Simulation summary

Nb2W8Mo(0 0 1) slab in C2/m, No. 12, 20.5 Å film | PET-MAD-S 1.6 (machine-learned potential) | E_surf: 3.6 J m-2
Mn2AgAl3 in P4/mmm, No. 123, neutral Ag antisite on the Al site (next to 4 Ag, 4 Al and 4 Mn), 24-atom cell | DFT (r2SCAN) | electronic density of states near the Fermi level (within about 0.4 eV): 0.441 states/eV per atom | spin polarization ratio near the Fermi energy: -18.39 % | net magnetic moment of the simulation cell (spin only): 21.66 μ_B | largest atomic spin magnetic moment: 2.940 μ_B
stannite copper cadmium tin selenide in I-42m, No. 121 | hybrid DFT (HSE06) (remark: doubtful) | calculated largest energy gap near the Fermi level: 0.622 eV; vs measured: band gap 0.96 eV
RbNiInCl6 in P312 | DFT (PBEsol) | magnetization M: 0.2 μ_B/atom
Hf5Fe4Ga in P4/mmm, (110) surface, 8.8 Å film | hybrid DFT (HSE06) | electronic density of states near the Fermi level (within about 0.2 eV): 0.375 states/eV per atom | spin polarization ratio near the Fermi energy: -3.68 % | largest atomic spin magnetic moment: 2.584 μ_B
Ga3NAsSb in Cm, (010) surface, 7.6 Å film | MGGAC | calculated energy band gap: 1.9 eV
Ti4Rh2Pt2Cu3AgAl4 in I-42m, No. 121 | r2SCAN+SOC | mean atomic volume: 14 Å³ per atom
B2 RuAl in Pm-3m, Sb substituting for Al, 12.5% Sb | HSE12s (remark: doubtful) | electronic density of states near the Fermi level (within about 0.4 eV): 0.429 states/eV per atom
Co3NiSiGe in Pmn2_1, No. 31, neutral Ni antisite on the Co site (next to 5 Co, 3 Ge, 3 Ni and 2 Si), 24-atom cell | DFT (r2SCAN) | electronic density of states near the Fermi level (within about 0.4 eV): 0.536 states/eV per atom | spin polarization ratio near the Fermi energy: -29.25 % | net magnetic moment of the simulation cell (spin only): 10.45 μ_B | largest atomic spin magnetic moment: 1.208 μ_B
Fe5Zn in Cmmm, No. 65 | MACE-MPA-0 (machine-learned potential) | softest optical mode frequency at q = 0 (negative if unstable): 96.49 cm-1
Mg3PdAl3Ge2(10-10) slab in P-62m, No. 189, 11.7 Å film | MS-PBEl (remark: doubtful: it includes the strain energy of another functional's geometry) | E_surf: 0.9 J m-2
eta-carbide Nb3Cr3C | DFT (PBEsol) | E_f: -0.2 eV per atom
Cs2LaLuS4 in P-3m1, No. 164, neutral La vacancy defect, 32-atom cell, from the pure elements | DFT (PBEsol) | E_form: 10.0 eV
Zr2TaSiC4(11-20) slab in P3m1, No. 156, 5.1 Å film | BEEF-vdW | E_vac − E_F: 3.8 eV
Hf4SSe6Te in P3m1, No. 156, neutral Hf vacancy defect (site 2 of 4), 36-atom cell, from the pure elements | MACE-MPA-0 (machine-learned potential) (remark: doubtful: it includes the strain energy of another functional's geometry) | E_form: 7.4 eV
Ba2Au in I4/mmm, No. 139, Ca-on-Ba substitution, 1 in 18 | DFT (PBEsol) | electronic density of states near the Fermi level (within about 0.4 eV): 0.874 states/eV per atom